crystal; space group; system; lab value; method; remark; result
CrIr2; C2/m; -; -; HISS; -; DOS near EF (about ±0.2 eV) 0.605 states/eV per atom
Mo₂RhPt; Cmmm; strained +2.25% in shear between [100] and [010]; -; SCAN+rVV10; -; "DOS near EF (about ±0.2 eV) 0.602 states/eV per atom; average Fermi velocity 5.276 10⁵ m/s; energy relative to the unstrained structure 4.738 meV per atom; shear component of the stress tensor 4.718 GPa"
Co₄Cu₃; I4/mmm; uniaxial strain ∥ [100]: -3%; -; DFT (PBEsol); -; "DOS near EF (about ±0.2 eV) 1.020 states/eV per atom; DOS spin polarization near EF -63.02 %; maximum spin magnetic moment on a single atom 1.516 μB; energy relative to the unstrained structure 6.314 meV per atom; uniaxial stress (+ tensile, − compressive) -6.117 GPa"
Ti₂Ta₅; R3̄m; -; -; DFT (PBEsol); -; DOS near EF (about ±0.2 eV) 1.642 states/eV per atom
Ag2InSbSe4; I-4m2; -0.5% biaxial strain in the (001) plane; -; DFT (PBEsol); -; "DOS near EF (about ±0.2 eV) 0.267 states/eV per atom; energy relative to the unstrained structure 0.586 meV per atom; average of the two in-plane principal stresses (tension taken as positive) -0.804 GPa"
Au₂In₂Sb; P3m1; pressure: 3 GPa; -; DFT (r2SCAN); -; DOS near EF (about ±0.2 eV) 0.365 states/eV per atom
Mg₄Pd₂GaAl; P6̄m2; -; -; LDA+SOC; -; DOS near EF (about ±0.2 eV) 0.321 states/eV per atom
Nb₅Mn₄Co; P4/mmm; -; -; DFT (LDA); -; "DOS near EF (about ±0.2 eV) 0.647 states/eV per atom; DOS spin polarization near EF 7.20 %; maximum spin magnetic moment on a single atom 0.926 μB"
PdNiSn2; P4mm; +4.5% biaxial strain in the (001) plane, other dimensions held; -; hybrid DFT (HSE06); -; "DOS near EF (about ±0.2 eV) 0.304 states/eV per atom; average Fermi velocity 7.805 10⁵ m/s"
CrMoPt6; P-6m2; -; -; DFT (r2SCAN); doubtful: two programs disagree under PBEsol; DOS near EF (about ±0.2 eV) 1.060 states/eV per atom
NiAgCu6; P2/m; at 7.5 GPa; -; r2SCAN+rVV10; -; DOS near EF (about ±0.2 eV) 0.332 states/eV per atom
MoAs2; C2/m; -1% biaxial strain in the (010) plane; -; DFT (r2SCAN); -; "DOS near EF (about ±0.2 eV) 0.335 states/eV per atom; energy relative to the unstrained structure 3.851 meV per atom; average of the two in-plane principal stresses (tension taken as positive) -3.520 GPa"
Y₂BiC₂; I4/mmm; -; -; DFT (PBEsol); -; DOS near EF (about ±0.2 eV) 0.307 states/eV per atom
Hf₄CdGaN₂; P6̄m2; -; -; DFT (LDA); -; DOS near EF (about ±0.2 eV) 0.327 states/eV per atom
UCu₂Si₂; I4/mmm; -; ordered moment 2 μB (for U, neutron powder diffraction); LDA (VWN); -; "DOS near EF (about ±0.2 eV) 1.468 states/eV per atom; DOS spin polarization near EF 70.80 %; maximum spin magnetic moment on a single atom 1.825 μB"
HfPdCo; I4mm; -; -; DFT (PBEsol); -; "DOS near EF (about ±0.2 eV) 0.952 states/eV per atom; average Fermi velocity 2.180 10⁵ m/s; DOS spin polarization near EF -30.66 %; VRH shear modulus G 46.96 GPa; Young's modulus (Voigt–Reuss–Hill average) 129.1 GPa; elastic stiffness c11 197.9 GPa"
ScTe; P6₃/mmc; -1% equibiaxial strain in (0001); -; DFT (LDA); -; "DOS near EF (about ±0.2 eV) 0.533 states/eV per atom; energy relative to the unstrained structure 1.202 meV per atom; average of the two in-plane principal stresses (tension taken as positive) -0.877 GPa"
Sr2Ir; I4/mcm; -; -; HSE12s+SOC; -; "DOS near EF (about ±0.2 eV) 0.492 states/eV per atom; ΔE relative to Fm3̄m -35.99 meV per atom"
PbHg₂SSe₂; P3m1; -; -; PBEsol+D3(BJ); -; DOS near EF (about ±0.2 eV) 0.173 states/eV per atom
ScAl₂C₆; P6/mmm; with the lattice vectors of ScAl₂B₆; -; vdW-DF3-opt2; -; DOS near EF (about ±0.2 eV) 0.352 states/eV per atom
CaNi₂Sb₂; P4/nmm; -; -; DFT (r2SCAN); -; "DOS near EF (about ±0.2 eV) 0.529 states/eV per atom; ΔE relative to I4/mmm -20.08 meV per atom"
BaPdRuGe₂; I4̄m2; -; -; PBEsol+SOC; -; DOS near EF (about ±0.2 eV) 0.344 states/eV per atom
PbGe3Se6; Pm; +2.25% shear strain between [100] and [010]; -; rev-vdW-DF2; doubtful: it relaxed to a cell whose proportions differ from the given one's by over 8%; "DOS near EF (about ±0.2 eV) 0.434 states/eV per atom; energy relative to the unstrained structure 0.566 meV per atom; shear component of the stress tensor 0.384 GPa"
VPd5Si; P4/mmm; -; -; r2SCAN+D3(BJ)-ATM; -; "DOS near EF (about ±0.2 eV) 0.325 states/eV per atom; DOS spin polarization near EF 57.21 %; maximum spin magnetic moment on a single atom 1.747 μB"
TaV₂ Laves phase; Fd3̄m; -; "shear modulus 47.8 GPa (10 K, resonant ultrasound spectroscopy); TaV2 (alloy, Im-3m): Young's modulus 143.8 GPa (295 K, resonant ultrasound spectroscopy)"; DFT (LDA); -; "DOS near EF (about ±0.2 eV) 1.444 states/eV per atom; VRH shear modulus G 40.28 GPa; Young's modulus (Voigt–Reuss–Hill average) 114.0 GPa; elastic stiffness c11 288.4 GPa; elastic stiffness c12 192.8 GPa; elastic stiffness c44 35.93 GPa"
γ-FeSi₂; -; +1.5% equibiaxial strain in (111); -; WC; -; "DOS near EF (about ±0.2 eV) 0.853 states/eV per atom; average Fermi velocity 4.066 10⁵ m/s"
Sc₄RhAg₃; P4/mmm; -; -; rev-vdW-DF2; -; DOS near EF (about ±0.2 eV) 0.891 states/eV per atom
YOs2Ge2; I4/mmm; -; -; hybrid DFT (HSE06); -; DOS near EF (about ±0.2 eV) 0.435 states/eV per atom
Ru₂B₃; P6₃/mmc; -; -; DFT (r2SCAN); -; DOS near EF (about ±0.2 eV) 0.177 states/eV per atom
Cu₃SbTe₄; I4̄2m; +1% equibiaxial strain in (001); -; DFT (r2SCAN); -; "DOS near EF (about ±0.2 eV) 0.301 states/eV per atom; energy relative to the unstrained structure 1.020 meV per atom; average of the two in-plane principal stresses (tension taken as positive) 0.608 GPa"
Pt₃Pd₂Cu; P3̄m1; -; -; DFT (LDA); -; DOS near EF (about ±0.2 eV) 1.469 states/eV per atom
Cu₄In₂Sn; R3̄m; -; -; DFT (PBEsol); doubtful; DOS near EF (about ±0.2 eV) 0.259 states/eV per atom